Formula & Symmetry & System & Method & Remark & Result & observed \\
\hline
WMoS$_{2}$Se$_{2}$ & P3m1 & +2% biaxial strain in the (0001) plane, other dimensions held & r2SCAN+rVV10 & without LO-TO splitting & highest optical phonon frequency at Γ 434 1/cm & - \\
wurtzite CuCl & P6$_{3}$mc & +2% uniaxial strain along [1-100] & PET-OMat-S+D3(BJ) (machine-learned potential) & - & V/N 19 Å3/atom & unstrained CuCl (P63mc): volume 21.25 Å³/atom (diffraction) \\
Hf$_{3}$VB$_{4}$ & Pm & - & PET-OMat-S (machine-learned potential) & - & G$_{H}$ 158.5 GPa; Hill-averaged Young's modulus 375.4 GPa; ν$_{H}$ 0.184; speed of sound (longitudinal, polycrystalline) 6.138 km/s; transverse wave speed c$_{T}$ in a polycrystalline solid 3.820 km/s; Debye temperature derived from elastic moduli 547.0 K & - \\
ordered Hg$_{0.5}$Zn$_{0.5}$S & R3m & at 4 GPa & PBE & - & V/N 22 Å3/atom & - \\
Ta$_{3}$TiSi$_{8}$ & C222 & +2.4% uniaxial strain along [010], other dimensions held & r2SCAN & - & D(E) averaged from about 0.4 eV below to about 0.4 eV above E$_{F}$ 0.290 states/eV per atom; strain energy 9.287 meV atom⁻¹; uniaxial stress (+ tensile, − compressive) 8.603 GPa & - \\
cubic PbHfO$_{3}$ & - & - & PBE & - & unit-cell parameter a 4.159 Å; calculated density 10.01 g/cm3; avg. NN distance r$_{NN}$ 2.252 Å & - \\
double perovskite Cs$_{2}$AgSbCl$_{6}$ & - & -3% uniaxial strain along [001], other dimensions held & PBE & - & strain energy 3.821 meV atom⁻¹; uniaxial stress (+ tensile, − compressive) -1.361 GPa & - \\
CaBaZr$_{2}$O$_{6}$ & P4/mmm & - & LDA & - & formation enthalpy -3.7 eV/atom & - \\
SnSi$_{2}$Ge$_{3}$ & I$\bar{4}$m2 & +2.4% shear strain between [100] and [001] & PBE & doubtful: the gap is so narrow that the bands may be crossed or inverted & computed lowest direct band-gap energy E$_{dir}$ 0.101 eV & - \\
AlPO4 & I-4 & - & r2SCAN & - & V/N 15 Å3/atom & volume 12.94 Å³/atom (diffraction) \\
Li$_{2}$Sn$_{5}$ & P4/mbm & - & PBEsol & - & V/N 23 Å3/atom & volume 23.56 Å³/atom (diffraction) \\
Fe & Im$\bar{3}$m & spins alternating (001) planes & rSCAN & doubtful: it includes the strain energy of another functional's geometry & energy relative to the ferromagnetically initialized state 1001 meV per Fe atom & - \\
Si3C5 & - & sheet & PBE & doubtful & ionization energy 4.8 eV & - \\
TaMoSe2Te2 & P-6m2 & - & optB88-vdW & - & V/N 25 Å3/atom & - \\
InAlAs2 & P3m1 & +3.6% uniaxial strain along [0001], other dimensions held & PBEsol & - & avg. NN distance r$_{NN}$ 2.550 Å; shortest Al nearest-neighbour distance 2.513 Å; longest Al–neighbour distance in the first coordination sphere 2.533 Å & - \\
ZnAl$_{2}$CGe & P3m1 & - & rSCAN & - & D(E) averaged from about 0.2 eV below to about 0.2 eV above E$_{F}$ 0.388 states/eV per atom & - \\
cubic perovskite NaGeI$_{3}$ & - & - & TPSS & - & m$_{h}$* (harmonic average over directions) 0.044 m_e & - \\
Mn$_{3}$Co$_{3}$Sn$_{2}$ & P4mm & +2.25% uniaxial strain along [100] & PBEsol & not the ground state & V/N 13 Å3/atom & - \\
Mg$_{2}$TlAlCl$_{8}$ & Cmmm & at 0.5 GPa & PBE+D3 & - & m$_{h}$* (harmonic average over directions) 0.624 m_e & - \\
W4STe7 & Pm & - & HSE06@PBE & - & computed energy gap 1.0 eV & - \\
Sn$_{2}$PI & Pmc2$_{1}$ & -2.25% biaxial strain in the (100) plane & r2SCAN+rVV10 & doubtful: it includes the strain energy of another functional's geometry & strain energy 3.790 meV atom⁻¹ & - \\
YInN2 & P4/nmm & - & PBE & - & m$_{h}$* (harmonic average over directions) 0.730 m_e; G$_{H}$ 98.51 GPa; Hill-averaged Young's modulus 243.6 GPa; stiffness matrix element C11 279.3 GPa; stiffness matrix element C12 57.11 GPa & - \\
OICl & R$\bar{3}$ & - & r2SCAN+rVV10 & - & m$_{h}$* (harmonic average over directions) 1.159 m_e & - \\
Mn$_{6}$ZnSnC$_{2}$ & P4/mmm & - & SCAN & - & D(E) averaged from about 0.2 eV below to about 0.2 eV above E$_{F}$ 0.672 states/eV per atom; spin polarisation in the vicinity of the Fermi level -25.84 %; maximum site-projected spin moment 2.922 μ_B & - \\
Cd$_{3}$Sn$_{5}$O$_{8}$ & Imm2 & - & LDA & doubtful: it includes the strain energy of another functional's geometry & formation enthalpy -1.3 eV/atom & - \\
CuBiO2 & P4mm & - & PBE & - & D(E) averaged from about 0.2 eV below to about 0.2 eV above E$_{F}$ 0.183 states/eV per atom; mean magnitude of the group velocity on the Fermi surface 5.299 10⁵ m/s & - \\
LuYIn4Ga2 & Pmm2 & +1% biaxial strain in the (001) plane & vdW-DF-C09 & - & D(E) averaged from about 0.2 eV below to about 0.2 eV above E$_{F}$ 0.401 states/eV per atom; strain energy 1.809 meV atom⁻¹; mean in-plane stress (negative in compression) 1.210 GPa & - \\
WN & P6$_{3}$mc & - & optB88-vdW & - & formation enthalpy -0.3 eV/atom & WN (phase not stated): formation enthalpy -24 kJ/mol \\
BiFeO3 & R3c & - & PBEsol & not the ground state & V/N 11 Å3/atom & volume 12.48 Å³/atom (diffraction) \\
tetragonal KNbO$_{3}$ & - & - & GW (G₀W₀@LDA) & - & computed lowest direct band-gap energy E$_{dir}$ 3.874 eV & - \\
HfTa$_{2}$Nb$_{2}$C$_{5}$ & Imm2 & +3% biaxial strain in the (001) plane & LDA & - & D(E) averaged from about 0.2 eV below to about 0.2 eV above E$_{F}$ 0.319 states/eV per atom & - \\
ordered InAs$_{0.625}$Sb$_{0.375}$ & Pmm2 & Pmm2 order with 54% unlike pairs & PW91 & doubtful: it includes the strain energy of another functional's geometry & energy relative to the Pm ordering -1.354 meV atom⁻¹ & - \\